{"compound": "NaLi₂F₃", "space_group": "I4/mmm", "system": "+2% uniaxial strain along [001]", "method": "PBE", "V/N [Å³/atom]": 10}
{"compound": "wurtzite silicon carbide", "system": "started as wurtzite", "method": "r2SCAN", "V/N [Å³/atom]": 10, "experiment": "volume = 10.34 Å³/atom (diffraction)"}